DFT results

crystal	space group	case	functional	remark	computed Eg^dir [eV]	lab value
Si3H	-	2D sheet, isotropic in-plane strain of -1%	r²SCAN	-	1.992	-
MoWSe4	P-6m2	-0.8% equibiaxial strain in (0001)	GW (G0W0 from PBE)	doubtful	1.781	unstrained MoWSe4 (alloy, P63/mmc): smallest direct gap 1.6 eV (80 K, reflectance)
YMgKN2	P-4m2	-	DFT-LDA	-	1.648	-
Cd4MgO5	I-4	-	rSCAN	-	0.666	-
Zn2CdMgO4	Pm	-	PBE0@PBE	-	3.093	-
rock salt barium monotelluride	Fm-3m	-	HSEsol	-	2.677	-
CsTlIBr	P4/mmm	-	GW (G0W0 from LDA)	-	4.390	-
Zn3MgO4	Cm	[001] axis strained uniaxially by +3%	GLLB-SC	-	3.053	Zn3MgO4 (alloy, P63mc): band gap 3.83 eV (film, optical absorption)
zinc monoxide	P42/mnm	under 1.5 GPa pressure	HSE06@PBE	-	2.615	ZnO (P63mc) at ambient pressure: band gap 3.34 eV
PbMgO2	P4mm	-	DFT-LDA	-	2.371	-
SnGeO4	Cmmm	-2% biaxial strain in the (001) plane	HSE06@PBE	-	2.574	-
GaAlIn4PAs5	Cm	-	HSE06@PBE	-	0.820	-
InScYN3	P3m1	+1.5% equibiaxial strain in (0001)	PW91	-	2.103	-
thortveitite-type magnesium diarsenate	C2/m	+3% equibiaxial strain in (010)	GGA-PBE	-	3.063	-
Hf2ZrSiO8	Pmm2	-	vdW-DF2	-	1.939	-
LiCsH4SO5	Cm	+1.5% equibiaxial strain in (001)	HSE06@PBE	-	6.085	-
Na2SeO	P-6m2	under 10 GPa pressure	PBE+D3	-	0.254	-
KInF4	I4/mcm	-	GGA-PBE	doubtful	3.413	-
WSSe	P-6m2	+0.8% equibiaxial strain in (0001)	GFN1-xTB (tight binding)	-	0.197	WSSe (alloy, P63/mmc): optical gap 1.77 eV (1 layer, micro-photoluminescence peak)
Be3B2O6	P42/mnm	[100] axis strained uniaxially by -2%	HSE06@PBE	-	9.964	-
SiSb2O7	P63/m	-	HSE06@PBE	-	3.465	-
carbon dioxide	Pccn	-	HSE06@PBE	-	8.170	-
MoW3Se8	Pmm2	-	PBE0@PBE	-	2.216	-
MoWSe2Te2	P3m1	under 4.5 GPa pressure	GW (G0W0 from PBE)	doubtful	1.644	-